Pd-Cu-Au-In compound Pd$_8$CuAuIn$_6$ [I4/mmm, No. 139], -1.5% uniaxial strain along [100]
functional: PET-OMat-S (machine-learned potential)
volume: 17.3 Å³/atom

Ba-Mg-Zn compound BaMgZn$_2$ [R3m, No. 160], +2% uniaxial strain along [0001]
functional: HSE06 hybrid DFT
volume: 28.8 Å³/atom

Ti4PtNiAl6 [Imm2], +1% biaxial strain in the (001) plane
functional: HSE06 hybrid DFT
volume: 15.2 Å³/atom

Ni-Co compound Ni$_2$Co$_7$ [Immm, No. 71], -1% biaxial strain in the (100) plane
functional: r2SCAN meta-GGA
volume: 10.6 Å³/atom

Cu$_4$Zn$_2$SiGeO$_4$Te$_4$ [Amm2, No. 38]
functional: DFT (PBEsol)
volume: 17.5 Å³/atom

Ta2NbRu3 [P4/mmm], at 10 GPa
functional: DFT (PBEsol)
volume: 15.0 Å³/atom

Hg$_3$ZnS$_2$Te$_2$ [P3m1, No. 156], -1.2% biaxial strain in the (0001) plane
functional: DFT (PBEsol)
volume: 27.8 Å³/atom

Li3N [P6/mmm]
functional: DFT-LDA
volume: 10.8 Å³/atom
expt.: volume 11.36 Å³/atom (diffraction)

Be$_3$Zn$_4$S$_5$Se$_2$ [R3m, No. 160]
functional: PET-MAD-S 1.6+D3(BJ) (machine-learned potential)
volume: 17.9 Å³/atom

In$_3$BN$_2$P$_2$ [P3m1, No. 156], -2.4% biaxial strain in the (0001) plane
functional: DFT (PBEsol)
volume: 16.2 Å³/atom

Co-Ni-In compound Co$_2$NiIn$_2$ [R3m, No. 160]
functional: HSE06 hybrid DFT
volume: 15.5 Å³/atom

AlGeP [P3m1, No. 156]
functional: rSCAN
volume: 21.3 Å³/atom

C3H6N10O3 [P1], at 4 GPa
functional: rVV10
volume: 8.2 Å³/atom
expt.: C3H6N10O3 (P1) at ambient pressure: volume 9.53 Å³/atom (296 K, diffraction)

TiZr$_2$C$_2$ (titanium zirconium carbide) [Immm, No. 71], +2% biaxial strain in the (001) plane
functional: PET-OMat-S (machine-learned potential)
volume: 14.9 Å³/atom

MgCdSeTe [R3m, No. 160], -1% biaxial strain in the (10-10) plane
functional: PET-MAD-S 1.6 (machine-learned potential)
volume: 30.5 Å³/atom

Mn-Ta compound Mn$_3$Ta$_5$ [P4/mmm, No. 123]
functional: MACE-MPA-0 (machine-learned potential)
volume: 15.3 Å³/atom

Hf2IrSi2 [C2/m], at 8 GPa
functional: r2SCAN meta-GGA
volume: 15.8 Å³/atom

Pd3Au2Ga2 [C2/m]
functional: HSE12s
volume: 16.1 Å³/atom

Zr$_3$Pd$_4$Sb$_4$ (zirconium palladium antimonide) [I-42m, No. 121]
functional: r2SCAN meta-GGA
volume: 22.9 Å³/atom

MnP-type molybdenum monoarsenide [Pnma, No. 62], +0.75% uniaxial strain along [010]
functional: HSEsol
volume: 15.6 Å³/atom

LaZn$_3$O$_4$ (lanthanum zinc oxide) [Pm-3n, No. 223]
functional: r2SCAN+D3(BJ)
volume: 12.4 Å³/atom

PoSe3 [Im-3m], +0.75% biaxial strain in the (001) plane
functional: DFT (PBEsol)
volume: 25.4 Å³/atom

calcium iodide [Pnma, No. 62]
functional: CHGNet 0.3.0 (machine-learned potential)
volume: 46.0 Å³/atom

Au$_6$Sn$_2$Bi$_3$Sb (gold tin bismuth antimonide) [Amm2, No. 38], -0.8% uniaxial strain along [001]
functional: HSE06 hybrid DFT
volume: 24.4 Å³/atom